Computed values

| crystal | symmetry | case | functional | remark | result | experimental value |
|---|---|---|---|---|---|---|
| VTaO4 | Cmmm | (100) surface, 13.1 Å film | DFT-PBE | doubtful: it includes the strain energy of another functional's geometry | surface formation energy 0.90 J m-2 | - |
| orthorhombic Sn2S3Se | No. 26 | two-dimensional structure, thickness of 2 layers | PBE+D3(BJ) | doubtful | ionization potential 6.11 eV | - |
| CoRu | P4/mmm | - | r2SCAN+rVV10 | - | calculated band-gap energy 0.00 eV | - |
| trigonal ZrVN2 | No. 164 | (0001) biaxial strain ε∥ = -4.5%, ordered-cell indexing | r2SCAN+SOC | - | DOS within ~0.4 eV of EF 0.521 states/eV per atom | - |
| trigonal GaAlNP | No. 156 | - | DFT-PBEsol | doubtful | GH 50.10 GPa; VRH Young's modulus 131.7 GPa; elastic stiffness c11 178.5 GPa; elastic stiffness c12 99.35 GPa; elastic stiffness c13 72.19 GPa; elastic stiffness c33 222.4 GPa | - |
| orthorhombic HfTi2N3 | No. 71 | (001) surface, film 9.3 angstroms in thickness | RPBE | - | DOS within ~0.2 eV of EF 0.350 states/eV per atom | - |
| orthorhombic WMo2 | No. 69 | (010) surface, film 6.7 angstroms in thickness | SevenNet-l3i5 (machine-learned potential) | - | surface formation energy 2.58 J m-2 | - |
| cubic cupric telluride | No. 225 | (110) surface, film 9.5 angstroms in thickness | DFT-PBE | - | DOS within ~0.2 eV of EF 0.469 states/eV per atom | - |
| tetragonal MgHfOs2C4 | No. 99 | neutral carbon vacancy (site 2 of 4), 32-atom cell, μi = μi(pure element) | DFT-PBE | - | E_f -0.36 eV | - |
| KAuCl4 | I4/mcm | (100) surface, 10.6 Å film | HSE06@PBE | - | calculated band-gap energy 2.92 eV | - |
| orthorhombic TaNbAsP | No. 44 | - | r2SCAN+SOC | doubtful: it includes the strain energy of another functional's geometry | formation energy from the elements -0.88 eV atom⁻¹ | - |
| LuScGa2O6 | P-3m1 | - | DFT-PBEsol | - | electron effective mass 0.35 m0 | - |
| Al2PBi | R3m | - | DFT (LDA) | - | calculated band-gap energy 0.00 eV | - |
| tetragonal magnesium antimonate | No. 136 | fluorine substituting for oxygen (site 1 of 2), 1/24 substitution | SevenNet-0 (machine-learned potential) | - | substitutional energy -0.40 eV | - |
| CaMg2Sb2 | - | (0001)-oriented film, thickness ≈ 8 Å | HSE06@PBE | - | calculated smallest valence-to-conduction band gap at the same k-point 2.316 eV | - |
| MgSn3O4 | Cm | - | SevenNet-l3i5+D3(BJ) (machine-learned potential) | doubtful: it relaxed to a cell whose proportions differ from the given one's by over 8% | mean atomic volume 15.5 Å3/atom | - |
| cubic Ti4Co4SbAs3 | No. 215 | - | DFT-PBEsol | - | compression modulus 172 GPa | - |
| tetragonal ThSbSe | No. 129 | neutral selenium vacancy, 24-atom cell, μi = μi(pure element) | r2SCAN+SOC | doubtful: it includes the strain energy of another functional's geometry | E_f 4.57 eV | - |
| triclinic Pb3S2Se | No. 2 | neutral selenium on the lead site (next to 5 S and 1 Se), 36-atom cell, μi = μi(pure element) | DFT-r2SCAN | - | E_f 2.90 eV | - |
| cubic Fe3Ag | No. 221 | - | DFT-r2SCAN | - | DOS within ~0.4 eV of EF 0.824 states/eV per atom; spin polarization around the Fermi energy -68.23 %; max. atomic spin moment ms 2.856 μ_B | - |
| cubic trigermanium tetranitride | No. 220 | bismuth substituting for germanium, 1/12 substitution | DFT-PBEsol | - | a-axis lattice constant 6.935 Å; doped-site bond distance d_avg, averaged over the 4 nearest neighbours 2.174 Å; lattice volume change on a per-atom basis 4.361 % | - |
| half-Heusler TiNiSi | - | - | DFT-PBE | - | mean atomic volume 14.5 Å3/atom | TiNiSi (Pnma): volume = 13.19 Å³/atom (diffraction) |
| ThCr2Si2-type BaRu2As2 | - | (101) surface, film 11.9 angstroms in thickness | DFT-r2SCAN | - | DOS within ~0.2 eV of EF 0.592 states/eV per atom | - |
| AlOCl | Pmmn | F substituting for O, 1 in 8 | r2SCAN+D3(BJ) | - | substitutional energy 3.42 eV | - |
| monoclinic Ir2Pt2GeSi3 | No. 6 | arsenic substituting for silicon (site 2 of 3), x_As = 8.33% | DFT-PBE | - | DOS within ~0.4 eV of EF 0.190 states/eV per atom | - |
| orthorhombic disodium metasilicate | No. 36 | - | DFT-PBEsol | - | low-frequency dielectric constant 5.5 | - |
| orthorhombic Si3C | No. 44 | (110) surface, film 16.1 angstroms in thickness | PET-OMat-S (machine-learned potential) | - | surface formation energy 1.40 J m-2 | - |
| beta-trisilicon tetranitride | - | (0001) surface, film 7.3 angstroms in thickness | DFT-PBEsol | - | ⟨dNN⟩ 1.680 Å; film thickness measured between the outermost atomic centers 6.391 Å; minimum atomic pair distance r_min 1.607 Å | - |
| cubic GdPt3 | No. 221 | (111) surface, film 9.4 angstroms in thickness | DFT-PBEsol | - | ⟨dNN⟩ 2.827 Å; film thickness measured between the outermost atomic centers 7.460 Å; minimum atomic pair distance r_min 2.813 Å | - |
| orthorhombic WMoO6 | No. 31 | two-dimensional structure, 1L nanosheet | DFT-PBE | doubtful | electron affinity (EA) 7.12 eV | - |
| Pd3P | Pnma | S substituting for P, 1 in 8 | DFT-r2SCAN | - | DOS within ~0.4 eV of EF 0.367 states/eV per atom | - |
| Mg2Sc | P63/mmc | Al substituting for Mg, 6.25% Al | DFT-r2SCAN | - | a-axis lattice constant 3.234 Å; cell length c 15.45 Å; doped-site bond distance d_avg, averaged over the 12 nearest neighbours 3.166 Å; lattice volume change on a per-atom basis -1.516 % | - |